Calculated properties

Zr5W in C2/m | MACE-MPA-0 (machine-learned potential) | shear modulus (Hill average): 31.55 GPa | Young's modulus (Hill average): 85.37 GPa | Poisson's ratio (Hill average): 0.353 | longitudinal speed of sound in a polycrystal: 4.158 km/s | transverse speed of sound in a polycrystal: 1.982 km/s | elastic Debye temperature: 236.7 K
SrScCuTe3 in Cmcm | PBEsol | shear modulus (Hill average): 21.62 GPa | Young's modulus (Hill average): 55.95 GPa | Poisson's ratio (Hill average): 0.294 | longitudinal speed of sound in a polycrystal: 3.518 km/s | transverse speed of sound in a polycrystal: 1.900 km/s | elastic Debye temperature: 211.1 K
AlPt$_{2}$Si$_{2}$ in C2/m, #12 | r2SCAN | calculated band gap: 0.00 eV
ZrIr$_{2}$Zn in P4/mmm, #123, biaxial ε$_{∥}$ = +0.75%, (110) plane | r2SCAN (remark: without LO-TO splitting) | top optical phonon: 220 cm⁻¹
TiGaSi in Cmcm, #63, biaxial ε$_{∥}$ = -2.4%, (001) plane | r²SCAN+SOC | density of states within about 0.2 eV of the Fermi level: 0.466 states/eV per atom | energy relative to the unstrained cell: 13.31 meV/atom | mean in-plane stress, positive in tension: -6.330 GPa
CaAu$_{4}$Sb in F-43m, #216 | PET-OMat-S (machine-learned potential) | shear modulus (Hill average): 21.61 GPa | Young's modulus (Hill average): 60.08 GPa | elastic constant C11: 110.8 GPa | elastic constant C12: 80.88 GPa | elastic constant C44: 27.63 GPa | Poisson's ratio (Hill average): 0.390
Pb$_{3}$Si$_{11}$ in I-4m2, #119 | r2SCAN (remark: without LO-TO splitting) | top optical phonon: 469 cm⁻¹
Mn$_{2}$FeIn in F-43m, #216 | r²SCAN+rVV10 (remark: not the ground state) | energy of formation: 0.14 eV per atom
Ga$_{4}$AlP$_{2}$BiSb$_{2}$ in Cm, #8 | HSE06 | hole mass (harmonic mean over directions): 0.113 m_e | energy of mixing from Ga4AlP2Sb3 and Ga4AlP2Bi3 in the Cm structure: 3.446 meV/atom
Pb$_{2}$Sn$_{2}$SSe$_{3}$ in Pmm2, #25, +1.5% uniaxial deformation along [010] | r2SCAN (remark: without LO-TO splitting) | top optical phonon: 196 cm⁻¹
R-Nb$_{2}$O$_{5}$ | r²SCAN+D3(BJ)-ATM | volume: 14.0 Å³ per atom [lab value: volume = 14.64 Å³/atom (diffraction)]
TiSi$_{2}$C$_{3}$ in P3m1, #156, at a pressure of 10 GPa | PBEsol (remark: doubtful: two programs disagree under PBEsol) | lattice thermal conductivity along the c axis at 300 K: 52.87 W/(m K)